Q: What does DFT (LDA) give for NaInS2 (R-3m) (-1.2% biaxial strain in the (0001) plane)?
A: The computed bandgap energy is 1.6 eV.
In the lab, unstrained NaInS2 (R-3m) shows a band gap of 2.3 eV.

Q: What does MACE-MPA-0 (machine-learned potential) give for yttrium niobate (Cmmm, no. 65) (under an applied pressure of 3 GPa)?
A: The volume is 14 Å^3/atom.
In experiments on YNbO4 (C2/c) at ambient pressure, the volume is 12.36 Å³/atom (diffraction).

Task: estimate the GFN1-xTB (tight binding) result for Sn2Si3CGe4 (R3m, no. 160) (remark: without LO-TO splitting).
Answer: top zone-centre optical mode 557 cm⁻¹

Task: estimate the MACE-MPA-0 (machine-learned potential) result for Hf6AlSiC4 (P-6m2) (remark: without LO-TO splitting).
Answer: top zone-centre optical mode 589 cm⁻¹